CaTe3O8 (C2/c) / r²SCAN / theoretical least direct gap: 3.00 eV
K4FeCrO8 (P21/m), neutral O vacancy / r2SCAN+U / change of the net moment by a vacancy: 0.00 μB
kagome CsTi3Bi5 / GGA-PBE / energy of formation: -0.3 eV per atom
GaP, doped with 10^16.95 cm⁻³ Zn, grown at 845 °C with anion share 0.75 and 10^0 bar of hydrogen, annealed at 550 °C / our DFT code (r2SCAN) / log10 of the holes per cm³: 16.93 / acceptor level: 0.0431 eV / supersaturation: -1.19 eV
Sn in Si(001) at +1% strain under I at Δμ = 0 eV / our DFT code (LDA) / clearing potential: -1.21 eV / mean surface stress: -0.0840 N/m / distance to a phase boundary: 1.2 eV
BaSrPtHg (F-43m, No. 216) / r²SCAN / energy of formation: -0.6 eV per atom
(001)-oriented NaRh2ZnSb surface (I4/mmm, No. 139) / r2SCAN+rVV10 / work function: 2.8 eV
CoNiSi (Pnma, No. 62) / r²SCAN / volume: 10 Å³ per atom
B4O5S (P2_1/m, No. 11) / DD-r2SCANH / excess of the least direct gap over the band gap by DD-r2SCANH: 0.10 eV
alpha-Mg3Bi2 (P-3m1) / r²SCAN / energy of formation: -0.3 eV per atom [experiment: formation enthalpy = -36.5 kcal/mol]
HfO2: monoclinic HfO2 with 2 N and 1 Si added, and 1 Hf and 1 O removed, structure 4d3100 / r²SCAN / energy from the start: -1.26 eV
NaNbO2 (P6_3/mmc, No. 194) / HSE / theoretical band gap: 2.3 eV
Rh6PbSi4 (P-6m2) / GGA-PBE / theoretical band gap: 0.0 eV
sodium yttrium bromide (Na3YBr6) (Fddd, No. 70) / r2SCAN+rVV10 / density: 3.52 g/cm³ / energy above competing phases: 6 meV/atom / cohesive energy: 3.59 eV/atom
Th27As2O51 (I-4m2, No. 119) / r²SCAN / net moment: 0.0 μB per atom
SiC: 4H-SiC with 3 C added and 1 Si removed, structure 4739ff / r²SCAN / energy from the start: -3.30 eV
Ba2Mg(BO3)2 (R-3m, No. 166) / r²SCAN / volume: 12 Å³ per atom [experiment: volume = 12.38 Å³/atom (diffraction)]
(11-21)-oriented ScPtIn surface (P-62m, No. 189) / PET-MAD / adsorption energy of whole CH4 by a learned potential, which relaxed the structures: -0.40 eV / energy of CH4's fragments side by side by a learned potential, which relaxed the structures: 0.00 eV
AlN: AlN with 2 B and 1 Si added, and 2 Al removed, in charge state +2, structure 438c02 / our DFT code (PBEsol) / energy from the start: -2.49 eV
MoIrPd (P-3m1) / r²SCAN / energy of formation: -0.1 eV per atom
NpOSe (P4/nmm) / r²SCAN / elongation of the equilibrium shape: 1 / share of the equilibrium shape on its main form of face: 63 % / mean surface energy of the equilibrium shape: 0.59 J/m² / share of the equilibrium shape on {001}: 63 %
12 um 3C-BP with 2E15/cm3 doping / Band-to-band tunnelling model with HSE06 gap and PBE momentum matrix elements (remark: an upper limit) / log10 of the tunnelling current at breakdown: -20 A/cm²
GaP with 2×10¹⁶ cm⁻³ Cd at +0.6% strain / VASP (PBEsol) (remark: the next with an even envelope) / splitting to the next level: 31.9 meV